Computed values

compound; space group; system; method; remark; mean atomic volume [Å³/atom]; experiment
Cd2 S3 Se1 Zn2; Cmm2, No. 35; +2.4% axial strain in the [010] direction; Stillinger-Weber (force field); -; 23.3; -
Al3 As4 In1; Pmm2, No. 25; -; SevenNet-l3i5 (machine-learned potential); -; 25.1; -
ZnGeP2; P-4m2; +2% biaxial strain in the (001) plane; PET-MAD-S 1.6 (machine-learned potential); -; 20.4; unstrained ZnGeP2 (I-42d): volume = 20.05 Å³/atom (diffraction)
Br1 C1 La1 N2; P21/m, No. 11; -; PET-OMat-S (machine-learned potential); -; 17.2; -
Na2Pd3O4; Immm; -1% uniaxial strain along [001]; r2SCAN+D3(BJ); -; 11.9; -
Cs2PtH2; I4/mmm; -; r2SCAN meta-GGA; -; 26.4; -
Fe3 Ge1; Fm-3m, No. 225; +1.2% axial strain in the [111] direction; r2SCAN+rVV10; -; 11.8; unstrained Fe3 Ge1 (P63/mmc): volume = 12.21 Å³/atom (diffraction)
MnIr3; P4/mmm; -; DFT (PBEsol); not the ground state; 13.4; -